First-principles data

[HISS] tetragonal V₅Ru₂Fe (I4/mmm), (100) face, 10.3 Å thick: density of states N(E) averaged over approximately EF ± 0.2 eV = 0.502 states/eV per atom
[PBEsol] rhombohedral CaZnAsH (R3̄m): reciprocal of the direction-averaged inverse hole effective mass = 0.258 m_0, GH = 43.85 GPa, VRH-averaged elastic modulus E = 105.5 GPa, elastic stiffness coefficient c11 = 129.9 GPa, elastic stiffness coefficient c12 = 36.22 GPa
[LDA] trigonal Ge₂As₂Te₅ (P3̄m1), Pd_Ge, substitution level 1/8: calculated HOMO-LUMO gap = 0.000 eV
[r2SCAN] tetragonal BaAu₂GaGe (P4/nmm), (100) face, 6.9 Å thick: average nearest-neighbour interatomic distance = 2.744 Å, separation of the film's two opposite outermost atomic planes = 4.954 Å, min. internuclear distance = 2.520 Å
[r2SCAN] trigonal NiZn₂Al₆ (P31m), neutral V_Zn, 27-atom supercell: average displacement of first-nearest-neighbor atoms away from the defect site = -0.067 Å, largest atomic shift in the host crystal = 0.096 Å
[PBEsol+D3] Ca3SnF2 (Cmcm), Na substituting for Ca (4-fold site), 1 in 12: net spin magnetic moment per cell = 0.933 μ_B, largest local spin magnetic moment μ_spin = 0.055 μ_B
[r²SCAN+SOC] Sr2CaGa2Ge2 (Immm) (remark: doubtful: it includes the strain energy of another functional's geometry): ΔHf = -0.7 eV per atom
[HSE06+D3(BJ)] triclinic Zr₂Sn₃S₇Se₃ (P1), Sb_Zr (next to 6 S), substitution level 1/4: calculated maximum gap around the Fermi energy = 0.325 eV, calculated HOMO-LUMO gap = 0.000 eV
[PBEsol] monoclinic ZnSnAsSb (Cc): GH = 27.19 GPa, VRH-averaged elastic modulus E = 69.78 GPa, Poisson's ratio from the Hill-averaged bulk and shear moduli = 0.283, polycrystalline longitudinal sound velocity = 3.981 km s⁻¹, transverse wave speed cT in a polycrystalline solid = 2.190 km s⁻¹, Debye temperature ΘD from the average sound velocity = 239.7 K
[PBEsol] Co2Ag2Cu, (001) film, about 11 Å thick (on the ordered crystal's own axes): density of states N(E) averaged over approximately EF ± 0.2 eV = 1.138 states/eV per atom, spin polarisation of the electronic states near the Fermi level = -72.16 %, largest local spin magnetic moment μ_spin = 1.782 μ_B
[SevenNet-0+D3(BJ) (machine-learned potential)] rhombohedral Sb₂S₂Te (R3m), two-dimensional (2D) nanosheet, layer number N = 1: cleavage energy Ecl = 0.4 J/m²
[r²SCAN+rVV10] Pt2PdSe6 (P-31m), sheet, 1 layer: electron affinity = 4.6 eV
[r2SCAN] orthorhombic La₆AgIn₅ (Cmmm), (100) face, 8.2 Å thick: workfunction = 3.3 eV
[OFR2] marcasite-type RuP2 (Pnnm): mean atomic volume = 14 A^3/atom; vs measured: volume = 14.42 Å³/atom (diffraction)
[mBEEF] ZrIr2In (I4/mmm), Sn substituting for In, 1 in 8 (remark: doubtful: it includes the strain energy of another functional's geometry): ΔE_sub = -0.2 eV
[HSE06] rhombohedral CsTlO₂ (R3̄m), (112̄0) face, 7.1 Å thick: ionization potential (IP) = 4.9 eV